Computed values

We ran DFT (PBE) on monoclinic MgHfSi2O7 (C2, #5) (under uniaxial strain of -1.5% in the [010] direction) and found that its conduction-band effective mass is 0.59 m_0.
When a sheet of ZrPtS2Se2 (+4.5% uniaxial strain along a shortest lattice vector, other dimensions held) is calculated with DFT (PBEsol) (remark: doubtful), the electron affinity χ is 5.25 eV.
We ran r2SCAN meta-GGA on orthorhombic CdHg2ZnTe4 (Pmm2, #25) and found that its cell volume per atom is 33.6 A^3/atom.
When cubic Na3Bi (at 2 GPa) is calculated with DFT-LDA, the cell volume per atom is 24.0 A^3/atom.
We ran DFT (PBE) on a freestanding sheet of SnBiSbS4 and found that its average nearest-neighbor distance ⟨dNN⟩ is 2.792 Å, its out-of-plane distance between the outermost atoms is 9.991 Å, its lattice parameter a is 4.023 Å and its first-shell ⟨d⟩ at the S site is 2.862 Å.
We ran DFT (PBE) on alpha-Si3N4 ((11-20)-plane biaxial strain: +1.6%) and found that its cell volume per atom is 10.9 A^3/atom. When unstrained Si3N4 (P31c) is measured, the volume is 10.49 Å³/atom (diffraction).
We ran DFT (PBEsol) on hexagonal delafossite CuScO2 ((0001)-plane biaxial strain: -1%) and found that its cell volume per atom is 12.3 A^3/atom. Measurements on unstrained CuScO2 (P63/mmc) find a volume of 12.78 Å³/atom (11 K, diffraction).
When cubic AlMoCo4 (F-43m, #216) is calculated with DFT (PBEsol), the cell volume per atom is 11.5 A^3/atom.
We ran DFT (PBEsol) on tetragonal Ba2TiMnO6 (P4/mmm, #123) (cell parameters taken from Sr2TiMnO6) and found that its average nearest-neighbor distance ⟨dNN⟩ is 2.061 Å and its mean bond length between the Ba site and its 12 nearest neighbours is 2.717 Å.
When monoclinic CdZnO2 (Cm, #8) ((001)-plane biaxial strain: -1%) is calculated with DFT (PBE), the distance from Cd to its farthest first-shell neighbor is 2.256 Å and the lattice strain Δd/d0 of the (001) planes is 1.156 %.
We ran PET-OMAD-S (machine-learned potential) on rhombohedral Pb2SSe (R-3m, #166) (at 0.5 GPa) and found that its cell volume per atom is 26.8 A^3/atom.
We ran DFT (PBE) on rhombohedral ScGaAl2O6 (R3, #146) and found that its calculated smallest direct gap is 4.508 eV.
We ran DFT (PBEsol) on hexagonal HfNb5N6 (P-6m2, #187) (under uniaxial strain of +2.4% in the [11-20] direction) and found that its mean lateral strain ε_lat is -0.549 %.
We ran DFT (PBEsol) on orthorhombic Mn2CoO3 (Immm, #71) ((001)-plane biaxial strain: -0.8%) and found that its magnetization M is 1.87 Bohr magnetons per atom.
We ran DFT (PBE) on tetragonal CaPbTi2O6 (P4mm, #99) (under uniaxial strain of -0.75% in the [110] direction) and found that its cell volume per atom is 13.4 A^3/atom.
When lithium formate monohydrate (LiCH3O3) ((001)-plane biaxial strain: -1%) is calculated with PBEsol+D3, the conduction-band effective mass is 2.89 m_0.